cobalt indium antimonide CoInSb (F-43m, cubic)
functional: DFT-PBEsol
remark: without LO-TO splitting
maximum zone-center phonon frequency (no LO-TO splitting): 181 1/cm

ordered Ge<sub>0.875</sub>Si<sub>0.125</sub> (Cm, monoclinic)
functional: DFT (LDA)
remark: without LO-TO splitting
maximum zone-center phonon frequency (no LO-TO splitting): 394 1/cm

chalcopyrite ZnSnP2 (I-42d), +2% biaxial strain in the (001) plane
functional: DFT-PBEsol
remark: without LO-TO splitting
maximum zone-center phonon frequency (no LO-TO splitting): 341 1/cm

Al2Ge (P-3m1)
functional: rVV10
remark: without LO-TO splitting
maximum zone-center phonon frequency (no LO-TO splitting): 208 1/cm

HfNb2TiC4 (P2/m)
functional: DFT-PBEsol
remark: without LO-TO splitting
maximum zone-center phonon frequency (no LO-TO splitting): 741 1/cm

HgSnAs2 (I-42d)
functional: MACE-MPA-0 (machine-learned potential)
remark: without LO-TO splitting
maximum zone-center phonon frequency (no LO-TO splitting): 199 1/cm

SrAg5 (F-43m), at 0.5 GPa
functional: DFT (LDA)
remark: without LO-TO splitting
maximum zone-center phonon frequency (no LO-TO splitting): 265 1/cm

gold copper gallium selenide AuCuGa<sub>2</sub>Se<sub>4</sub> (I-4, tetragonal)
functional: SevenNet-l3i5 (machine-learned potential)
remark: without LO-TO splitting
maximum zone-center phonon frequency (no LO-TO splitting): 215 1/cm

Sc<sub>2</sub>PN (P4/mmm, tetragonal), under 3 GPa pressure
functional: HSE12
remark: without LO-TO splitting
maximum zone-center phonon frequency (no LO-TO splitting): 469 1/cm

manganese iron nitride MnFe<sub>7</sub>N<sub>2</sub> (I4/mmm, tetragonal)
functional: PET-OMat-S (machine-learned potential)
remark: not the ground state; without LO-TO splitting
maximum zone-center phonon frequency (no LO-TO splitting): 616 1/cm

Ir<sub>3</sub>Ga intermetallic (P4/mmm, tetragonal)
functional: SevenNet-l3i5 (machine-learned potential)
remark: without LO-TO splitting
maximum zone-center phonon frequency (no LO-TO splitting): 231 1/cm

MAX-phase GaV<sub>2</sub>C, +3% biaxial strain parallel to (0001)
functional: hybrid DFT (HSE06)
remark: without LO-TO splitting
maximum zone-center phonon frequency (no LO-TO splitting): 687 1/cm

SrTiO<sub>3</sub> (strontium titanate) (R-3, rhombohedral), (10-10) in-plane biaxial strain of +3%, no out-of-plane cell relaxation
functional: DFT-PBEsol
remark: without LO-TO splitting
maximum zone-center phonon frequency (no LO-TO splitting): 658 1/cm
experimental value: unstrained SrTiO3 (cubic perovskite, Pm-3m): highest zone-centre phonon = 546.1 cm⁻¹ (single crystal, 300 K, FTIR reflectivity)

PdAs2 (C2/c)
functional: DFT (r2SCAN)
remark: without LO-TO splitting
maximum zone-center phonon frequency (no LO-TO splitting): 267 1/cm

Al<sub>3</sub>NPAs (Imm2, orthorhombic), under 10 GPa pressure
functional: DFT-PBEsol
remark: without LO-TO splitting
maximum zone-center phonon frequency (no LO-TO splitting): 600 1/cm

rubidium lithium thorium oxide Rb<sub>2</sub>Li<sub>2</sub>ThO<sub>4</sub> (C2/m, monoclinic), +2.25% biaxial strain parallel to (010)
functional: r²SCAN+D3(BJ)-ATM
remark: without LO-TO splitting
maximum zone-center phonon frequency (no LO-TO splitting): 561 1/cm

barium lanthanum oxide Ba<sub>3</sub>LaO<sub>4</sub> (C2/m, monoclinic)
functional: DFT (r2SCAN)
remark: without LO-TO splitting
maximum zone-center phonon frequency (no LO-TO splitting): 362 1/cm

Mo4CuPt3 (Amm2)
functional: PET-OMat-S (machine-learned potential)
remark: without LO-TO splitting
maximum zone-center phonon frequency (no LO-TO splitting): 231 1/cm

ordered Cd<sub>0.25</sub>Zn<sub>0.75</sub>O (R-3m, rhombohedral)
functional: DFT-PBEsol
remark: without LO-TO splitting
maximum zone-center phonon frequency (no LO-TO splitting): 502 1/cm

Ca<sub>2</sub>NI (P6<sub>3</sub>/mmc, hexagonal), +2% biaxial strain parallel to (10-10)
functional: DFT-PBEsol
remark: without LO-TO splitting
maximum zone-center phonon frequency (no LO-TO splitting): 456 1/cm

Ga<sub>2</sub>Sc<sub>4</sub>CN (P-3m1, trigonal)
functional: PET-MAD-S 1.6 (machine-learned potential)
remark: without LO-TO splitting
maximum zone-center phonon frequency (no LO-TO splitting): 563 1/cm

NiCu2In4 (R-3m)
functional: PET-MAD-S 1.6 (machine-learned potential)
remark: without LO-TO splitting
maximum zone-center phonon frequency (no LO-TO splitting): 232 1/cm

orthorhombic palladium monosilicide, -1% biaxial strain parallel to (001)
functional: DFT-PBEsol
remark: without LO-TO splitting
maximum zone-center phonon frequency (no LO-TO splitting): 388 1/cm

magnesium tin selenide MgSn<sub>4</sub>Se<sub>5</sub> (R-3m, rhombohedral)
functional: PET-OMat-S (machine-learned potential)
remark: without LO-TO splitting
maximum zone-center phonon frequency (no LO-TO splitting): 228 1/cm